Simulation summary

PET-OMAD-S (machine-learned potential) gives Ir4Bi4Se3S (R3) an enthalpy of formation of -0.28 eV atom⁻¹. DFT (PBEsol) gives Sn₇SSe₅Te (R3m) a softest optical mode frequency at q = 0 (negative if unstable) of 28.71 1/cm. SevenNet-0 (machine-learned potential) gives rutile IrO₂ (+1% uniaxial strain parallel to [100]) a cell volume per atom of 11.0 Å³ per atom. In the lab, unstrained IrO2 (P42/mnm) shows a volume of 10.68 Å³/atom (diffraction). SCAN+rVV10 gives Mg₂GaSn (I4/mmm) a density of states within about 0.2 eV of the Fermi energy of 0.391 states/eV per atom and a ⟨v_F⟩ of 11.49 10⁵ m/s. PET-MAD-S 1.6 (machine-learned potential) predicts that SrGaSi (I41md) has a single-crystal elastic constant C44 of 43.09 GPa, a ν_VRH of 0.222, a v_L (polycrystal) of 4.807 km s⁻¹, a S-wave velocity of the polycrystalline material of 2.874 km s⁻¹ and an elastic-constant Debye temperature T_D of 331.4 K. DFT-LDA gives Y₂AlN₃ (Immm) (biaxial ε_∥ = +2.4%, (010) plane) a cell volume per atom of 12.7 Å³ per atom. r2SCAN meta-GGA gives Y₄NiCu₃ (P4/mmm) (at the lattice parameters of Sc₄NiCu₃) a calculated VBM–CBM gap of 0.00 eV. vdW-DF predicts that Ga₄Si₃GeTe₄ (Cm) has an enthalpy of mixing ΔH_mix from the R3̄m end members GaGeTe and GaSiTe of 3.466 meV/atom.